Simulation summary

Formula	Symmetry	System	Theory	Result	experiment
Ge2Te3	C2/m	(001) surface	r²SCAN	E_vac − E_VBM 5.54 eV	-
tetragonal Ag1 As2 In3 Se2	#115	-	r2SCAN+rVV10	shear modulus μ 19 GPa; Young's modulus of elasticity 50 GPa	-
monoclinic Al1 Ca1 Li1 N2	#14	-	r²SCAN	calculated electronic band gap 3.27 eV	-
orthorhombic Ag1 In1 Mg1 Se3	#20	-	r2SCAN+rVV10	net magnetization 0.00 Bohr magnetons per atom	-
monoclinic F1 O3 Se1 Tm1	#14	-	the free ion's multiplets	theoretical free-ion effective moment per f ion at 300 K 7.6 μ_B	-
cubic Cu16 Mg6 Si7	#225	-	r2SCAN, at 300 K with vibrations	phonon-corrected volume V at 300 K from the r2SCAN meta-GGA 13.62 Å³ per atom	volume = 13.63 Å³/atom (diffraction)
tetragonal Ag1 Te2 Y1	#113	-	Boltzmann equation in r2SCAN+rVV10	relative coherence contribution to the lattice thermal conductivity at 300 K (BTE, r2SCAN) 14.57 %; lattice thermal conductivity anisotropy ratio κ_max/κ_min at 300 K (BTE, r2SCAN) 1.00; r2SCAN BTE phonon thermal conductivity κ_ph in the direction of poorest heat conduction at 300 K 1.13 W/m-K; mean phonon Γ/ω at 300 K (r2SCAN BTE) 4.61 %; mean phonon thermal conductivity κ_ph at 300 K calculated using r2SCAN with van der Waals corrections 1.13 W/m-K	-
matlockite-type lead bromide fluoride	-	-	r²SCAN	ρ 7.52 g cm⁻³; energy above the convex hull of competing phases -34 meV atom⁻¹; cohesive energy 3.54 eV atom⁻¹	-
orthorhombic Cu2 O3 Sr1	#65	-	r²SCAN	E_f -1.54 eV atom⁻¹	-
orthorhombic dicalcium stannate (Ca2SnO4)	#55	(101) facet	r2SCAN+rVV10	γ_surf 1.35 J/m²	-
cubic Mg3 Ni2 Ti1	#227	-	r²SCAN	electrical resistivity due to phonon scattering at 300 K in the direction of highest conductivity, calculated with r²SCAN 30.53 μΩ cm; r2SCAN electrical resistivity anisotropy ratio (max/min) 1.00; ρ_ph(77 K) from Ziman's formula with r2SCAN 3.35 μΩ cm; r2SCAN phonon-limited TCR at 300 K 0.385 % per K; electron transport lifetime τ_tr at 300 K (Drude model, r2SCAN) 22.0 fs; Drude plasma frequency calculated with r2SCAN 2.70 eV	-
trigonal Bi2 Ca1 O6	#162	-	full matrix elements in PBEsol, on HSE06's bands	full-matrix-element electron mobility 120 cm²/(V s)	-
rhombohedral Sc3 Se4	#166	-	r²SCAN	plasma frequency along the a axis 2.86 eV; ω_p,b 2.86 eV; plasma frequency for light polarized along c 0.41 eV	-
Ca4LaTe5	I4/m	-	r2SCAN+rVV10	E_f -1.88 eV atom⁻¹	-
tetragonal Cd1 Cu1 Pd2	#123	-	r²SCAN	bulk modulus B_0 148 GPa	-
beta-strontium disilicide	-	-	r²SCAN	net magnetization 0.00 Bohr magnetons per atom	-
chalcopyrite copper gallium ditelluride	-	-	HSE06	calculated electronic band gap 1.40 eV	band gap = 1.23 eV (chalcopyrite)
LiCaN	Pnma	-	r²SCAN	lattice contribution to the thermal conductivity along a at 300 K (Boltzmann transport, r2SCAN functional) 8.23 W/m-K; phonon thermal conductivity along b at 300 K from r²SCAN Boltzmann transport calculations 11.87 W/m-K; κ_L along c at 300 K (r2SCAN-BTE) 6.91 W/m-K; Λ_50 at 300 K (phonon BTE, r2SCAN) 24.2 nm; mean κ_lat at 300 K with no phonon–isotope scattering (r2SCAN phonon BTE) 9.16 W/m-K; Γ_4ph/Γ_total of heat-carrying phonons at 300 K (r2SCAN, BTE) 3.0 %	-
tetragonal Rh1 Tc8(301) slab	#139	-	r²SCAN	γ_surf 2.34 J/m²	-
NbPSe	Immm	-	r²SCAN	room-temperature resistivity 56.4 μΩ cm	-
orthorhombic B4 Ca2 Ni1 Rh4(111) slab	#69	no spin	r²SCAN	vacuum work function 3.36 eV	-
tetragonal ordered InSb0.75As0.25	#121	temperature: 300	HSE06	phonon thermal conductivity in the direction of highest conductivity at 300 K from HSE06 Boltzmann transport calculations 13.23 W/m-K; mean phonon thermal conductivity κ_ph at 300 K for isotopically pure material (Boltzmann transport, HSE06) 12.91 W/m-K; relative weight of the four-phonon channel in the scattering of phonons that carry heat, from HSE06-based Boltzmann transport at 300 K 14.0 %; HSE06 BTE mean free path Λ_50 at 50% thermal conductivity accumulation at 300 K 328.9 nm; lattice contribution to the a-axis thermal conductivity at 300 K (HSE06 + BTE) 13.23 W/m-K; lattice thermal conductivity κ_b at 300 K from HSE06 BTE calculations 13.23 W/m-K	-
ilmenite-type magnesium metagermanate	-	-	HSE06	calculated direct band gap 5.75 eV; calculated electronic band gap E_g with SOC included 5.63 eV	MgGeO3 (Pbca): optical gap = 5.68 eV (polycrystal, 295 K, diffuse reflectance)
Sr2CaSbO6	P21/c	-	r²SCAN	rms group velocity of electrons at the Fermi energy 0.76 10⁵ m/s; plasma frequency along the a axis 0.52 eV; ω_p,b 0.73 eV; plasma frequency for light polarized along c 0.50 eV	-
BiPtTe	P213	-	r²SCAN	electrical resistivity due to phonon scattering at 300 K in the direction of highest conductivity, calculated with r²SCAN 34.93 μΩ cm; r2SCAN electrical resistivity anisotropy ratio (max/min) 1.00; ρ_ph(77 K) from Ziman's formula with r2SCAN 7.39 μΩ cm; r2SCAN phonon-limited TCR at 300 K 0.343 % per K; electron transport lifetime τ_tr at 300 K (Drude model, r2SCAN) 9.4 fs; Drude plasma frequency calculated with r2SCAN 3.85 eV	-
monoclinic Ag2 Hg1 S2 Se2 Sn1	#5	-	r2SCAN+rVV10	ρ 6.09 g cm⁻³; energy above the convex hull of competing phases 28 meV atom⁻¹; cohesive energy 3.02 eV atom⁻¹	-
tetragonal Cd2 Mg1 S4 Zn1	#82	temperature: 300, mass of: S, mass: 79.0	Boltzmann equation in r2SCAN+rVV10, with S's mass set to 79	orientation-averaged phonon thermal conductivity at 300 K from the Boltzmann transport equation using r²SCAN and a modified mass for one element 6.58 W/m-K; largest eigenvalue of κ_lat (r2SCAN, phonon BTE, T = 300 K, one element's mass altered) 6.76 W/m-K; lattice thermal conductivity along the least conductive direction at 300 K (BTE, r2SCAN, one element's atomic mass modified) 6.21 W/m-K; κ_L,max/κ_L,min at 300 K (r²SCAN, BTE, mass of one element modified) 1.09; r2SCAN BTE isotope-pure κ_ph at T = 300 K, averaged over directions, with one element assigned a different mass 6.70 W/m-K; mean relative phonon linewidth at 300 K (BTE, r2SCAN, one element's mass changed) 1.12 %	-
monoclinic S1 Sb4 Sc5	#12	-	r²SCAN	volume per atom 23.8 Å³ per atom	-
orthorhombic Cu1 Ga1 Se1 Te1	#25	-	r²SCAN	E_f -0.43 eV atom⁻¹	-
tetragonal ordered Mg0.25Zn0.75Te	#121	temperature: 300, mass of: Mg, mass: 65.4	Boltzmann equation in r2SCAN, with Mg's mass set to 65.4	wave-like tunneling fraction of the lattice thermal conductivity at 300 K from the Boltzmann transport equation in r2SCAN with the mass of one element altered 1.00 %; 4-phonon to total scattering rate ratio τ_4ph⁻¹/τ_tot⁻¹ for heat-carrying modes with one element's mass rescaled (phonon BTE, r2SCAN, 300 K) 18.0 %; phonon MFP at 50% κ_L accumulation at 300 K from the r2SCAN BTE with the atomic mass of one element modified 299.7 nm; a-axis lattice thermal conductivity κ_lat at 300 K with mass substitution on one element (r2SCAN, phonon BTE) 11.91 W/m-K; r2SCAN lattice thermal conductivity κ_lat in the b direction at 300 K from the Boltzmann transport equation with one element's mass altered 11.91 W/m-K; r²SCAN Boltzmann transport lattice thermal conductivity κ_lat along c at 300 K with an artificial mass for one element 11.41 W/m-K	-
orthorhombic Cu1 Ho2 K1 Se4(131) slab	#63	-	r²SCAN	γ_surf 0.55 J/m²	-
orthorhombic Cu1 In1 S1 Te1(001) slab	#24	-	r2SCAN+rVV10	γ_surf 0.57 J/m²	-